crystal; symmetry; experiment; method; superconducting temperature by anisotropic Eliashberg theory [K]
CsCl-type YCd; -; -; anisotropic Eliashberg theory in PBEsol; 0.4
MoRu3; P63/mmc, hexagonal; -; anisotropic Eliashberg theory in PBEsol; 5.3
MnP-type palladium monosilicide; Pnma, orthorhombic; superconducting temperature = 0.93 K (B31); anisotropic Eliashberg theory in PBEsol; 0.1
B27 titanium monosilicide; -; -; anisotropic Eliashberg theory in PBEsol; 0.0
ZrMoP; P4/nmm; -; anisotropic Eliashberg theory in PBEsol; 2.8
LiRu2Si; Fm-3m, cubic; -; anisotropic Eliashberg theory in PBEsol; 4.9
PrPdAl; P-62m, hexagonal; -; anisotropic Eliashberg theory in PBEsol; 1.0
NbRhSi; Pnma, orthorhombic; -; anisotropic Eliashberg theory in PBEsol; 0.0
PaAs; Fm-3m, cubic; -; anisotropic Eliashberg theory in PBEsol; 0.0
ZrTiN2; R-3m, rhombohedral; -; anisotropic Eliashberg theory in PBEsol; 8.9
PrSi; Pnma; -; anisotropic Eliashberg theory in PBEsol; 0.3
ThSi2-type yttrium disilicide; I41/amd, tetragonal; -; anisotropic Eliashberg theory in PBEsol; 4.1
rock-salt HfN; Fm-3m; superconducting temperature = 6.2 K; anisotropic Eliashberg theory in PBEsol; 7.7
Zr2ZnIn3; Cmmm; -; anisotropic Eliashberg theory in PBEsol; 0.0
Zr2TaC2; P-3m1; -; anisotropic Eliashberg theory in PBEsol; 0.2
rock-salt zirconium nitride; -; superconducting temperature = 10.7 K (B1, NaCl type); anisotropic Eliashberg theory in PBEsol; 8.9
Ti4SiN2; Cmcm; -; anisotropic Eliashberg theory in PBEsol; 0.3
La7Rh5; Cm, monoclinic; -; anisotropic Eliashberg theory in PBEsol; 1.6
Zr9TiIn2; P4/mmm, tetragonal; -; anisotropic Eliashberg theory in PBEsol; 4.1
ScNbGaC; P-6m2, hexagonal; -; anisotropic Eliashberg theory in PBEsol; 0.8
B1 scandium monosulfide; -; superconducting temperature = 4.8 K (by specific heat, on a polycrystal); anisotropic Eliashberg theory in PBEsol; 6.2
Y3Pd2; R-3, rhombohedral; -; anisotropic Eliashberg theory in PBEsol; 1.9
TiVPbC; P-3m1, trigonal; -; anisotropic Eliashberg theory in PBEsol; 0.4
cubic perovskite BaNbO3; -; -; anisotropic Eliashberg theory in PBEsol; 0.0
A15 Mo3Ge; Pm-3n; superconducting temperature = 1.4 K (A15); anisotropic Eliashberg theory in PBEsol; 1.1
Ba2AuIn5; Amm2, orthorhombic; -; anisotropic Eliashberg theory in PBEsol; 0.4